DFT results

PET-OMAD-S (machine-learned potential) run on B1 ZrN, +3% biaxial strain in the (001) plane finished: E_strained − E_unstrained = 34.84 meV atom⁻¹, mean biaxial stress (tension positive) = 14.67 GPa
DFT-PBEsol run on CuFePt2F12 (P-1, triclinic), -2.25% uniaxial strain along [100], other dimensions held finished: net spin moment = 0.31 Bohr magnetons per atom
DFT-PBEsol run on Li2MnCr3O8 (P63mc) finished: net spin moment = 0.79 Bohr magnetons per atom
revPBE+D3(BJ) run on CsSrI3 (P1, triclinic) finished: calculated smallest direct gap = 4.126 eV
GFN1-xTB (tight binding) run on Ga5P2As2Sb (Cm), +2% biaxial strain in the (001) plane, other dimensions held finished: E_strained − E_unstrained = 8.130 meV atom⁻¹, mean biaxial stress (tension positive) = 2.563 GPa
PBE+D3(BJ) run on InTaAs2Cl2 (Pm, monoclinic), -1.6% biaxial strain in the (001) plane finished: maximum first-shell As–neighbour separation r_max = 2.668 Å, lattice strain perpendicular to the (001) planes = 0.690 %
MACE-MPA-0 (machine-learned potential) run on PtSi (Fm-3m, cubic) finished: mean atomic volume = 16.0 A^3/atom [observed: PtSi (Pnma): volume 14.79 Å³/atom (diffraction)]
MACE-MPA-0 (machine-learned potential) run on MgTe (P6_422, hexagonal) (remark: without LO-TO splitting) finished: highest-frequency Γ mode without LO–TO splitting = 282 cm^-1
PBE+D3(BJ) run on GaB3N3P (Cm) finished: heat of formation = -0.36 eV/atom
DFT-HSE06 run on Zr3VO8 (Pm-3m, cubic), at 2 GPa finished: calculated electronic band gap = 0.00 eV
MACE-MPA-0 (machine-learned potential) run on FePtNi (Imm2, orthorhombic) (remark: without LO-TO splitting) finished: highest-frequency Γ mode without LO–TO splitting = 210 cm^-1
DFT-PBE run on V3Zn (Pmm2, orthorhombic) finished: DOS within ~0.2 eV of EF = 1.185 states/eV per atom
DFT-PBEsol run on Mn2Co3Pt3 (Pmm2, orthorhombic) finished: heat of formation = -0.09 eV/atom
WC run on BaCaHf2O6 (Fm-3m, cubic) finished: calculated smallest direct gap = 3.527 eV
revPBE run on NbS2, 2D sheet, on the lattice of MoS2 finished: work function = 5.27 eV
rev-vdW-DF2 run on GeBi3SbTe7 (P3m1) finished: lattice parameter a = 4.367 Å, lattice parameter c = 23.90 Å, calculated density = 7.211 g/cc, average nearest-neighbour interatomic distance = 3.071 Å